[r²SCAN] Na3Li2Fe3Zr2Ti2O15 (P321): bulk modulus K = 110 GPa
[r2SCAN+rVV10] Bi₂Sb₂TeSe₅ (P2₁/m, monoclinic): bulk modulus K = 28 GPa
[r²SCAN] Hg3Cd4Te6I2 (Cm): bulk modulus K = 24 GPa
[r²SCAN] CaSc2Rh3 (P4/mmm): bulk modulus K = 114 GPa
[r²SCAN] TiFe2Ni4Zn2Al3 (P-3m1): bulk modulus K = 138 GPa
[r²SCAN] TcNi₂B₂ (C2/m, monoclinic): bulk modulus K = 288 GPa
[r2SCAN+rVV10] AlPO₄ (P4₂/m, tetragonal): bulk modulus K = 43 GPa [experiment: AlPO4 (α-quartz type, P3121): bulk modulus = 29.3 GPa (298 K, adiabatic, Hill average from single-crystal constants, ultrasonic pulse)]
[r²SCAN] Nb₂N₃ (Pnma, orthorhombic): bulk modulus K = 327 GPa [experiment: bulk modulus = 300 GPa (compression in a diamond anvil cell)]
[r²SCAN] NaCl-type ThN: bulk modulus K = 186 GPa [experiment: bulk modulus = 175 GPa (NaCl-type, synchrotron XRD)]
[r²SCAN] Hf₂IrCu (Fm-3m, cubic): bulk modulus K = 180 GPa
[r²SCAN] MoAlB MAB phase: bulk modulus K = 225 GPa [experiment: bulk modulus = 232.9 GPa (layered orthorhombic MoAlB, ceramic, 300 K, resonant ultrasound spectroscopy)]
[r²SCAN] Li₂₃PdTe₁₂ (P-4m2, tetragonal): bulk modulus K = 28 GPa
[r²SCAN] FeO2 (Pbcn): bulk modulus K = 203 GPa
[r²SCAN] BiRuO₃ (Cc, monoclinic): bulk modulus K = 140 GPa
[r²SCAN] Be2AlO2N (P-3m1): bulk modulus K = 233 GPa
[GGA-PBEsol] PbZr₂O₂ (I4/mmm, tetragonal): bulk modulus K = 132 GPa
[r²SCAN] Mn₃CoNi₂ (C2/m, monoclinic): bulk modulus K = 140 GPa
[r2SCAN+U] DyV₈O₁₂ (C2/c, monoclinic): bulk modulus K = 185 GPa
[r²SCAN] MnAlB₄ (P6/mmm, hexagonal): bulk modulus K = 183 GPa
[r²SCAN] Ti₆Mn₆Fe₃Ga₂Si (C2/m, monoclinic): bulk modulus K = 102 GPa
[r2SCAN+rVV10] Zn₄Sn₅Bi₆Te (F-43m, cubic): bulk modulus K = 43 GPa
[r²SCAN] MgFeIr₂ (Fm-3m, cubic): bulk modulus K = 211 GPa
[r²SCAN] KSr₉Ti₆V₄N₂₀ (P1, triclinic): bulk modulus K = 127 GPa
[r²SCAN] Ca₂Pd₅Au₂Bi (P4/mbm, tetragonal): bulk modulus K = 105 GPa
[r2SCAN+rVV10] K₂Ag₄Te₂Se (C2/m, monoclinic): bulk modulus K = 32 GPa
[r2SCAN+U+rVV10] V₂O₅ (Pnma, orthorhombic): bulk modulus K = 53 GPa [experiment: V2O5 (Pmmn): bulk modulus = 50 GPa]
[GGA-PBEsol] ScTi₄Co₃Pd₁₂ (R3m, rhombohedral): bulk modulus K = 199 GPa
[r2SCAN+U] FeOF (P6₃/mmc, hexagonal): bulk modulus K = 150 GPa
[r²SCAN] Y₂ScO₃N (R3m, rhombohedral): bulk modulus K = 146 GPa
[r²SCAN] HfTiCrMn₃ (P6₃mc, hexagonal): bulk modulus K = 72 GPa
[r²SCAN] Na5BO4 (I222): bulk modulus K = 63 GPa
[r²SCAN] ErMn3B2 (P6/mmm): bulk modulus K = 139 GPa